[r2SCAN] SrZrN2 (R-3m): bulk modulus = 162 GPa
[r2SCAN] SrCaBeZnSi2 (P21/m), no spin: bulk modulus = 60 GPa
[r2SCAN] TbCuSn (P63mc): bulk modulus = 85 GPa
[PBE] PrNiSi2 (Cmcm): bulk modulus = 114 GPa
[r²SCAN+rVV10] BaBe2N2 (I4/mcm): bulk modulus = 107 GPa
[r2SCAN] Na2ZnH4 (I-42d): bulk modulus = 21 GPa
[PBE] WIr3 (Pm-3m): bulk modulus = 349 GPa
[PBE] Zr2CS MAX phase (P63/mmc): bulk modulus = 167 GPa [experimental value: bulk modulus = 186 GPa (powder, 295 K, synchrotron XRD in a diamond anvil cell to 46 GPa)]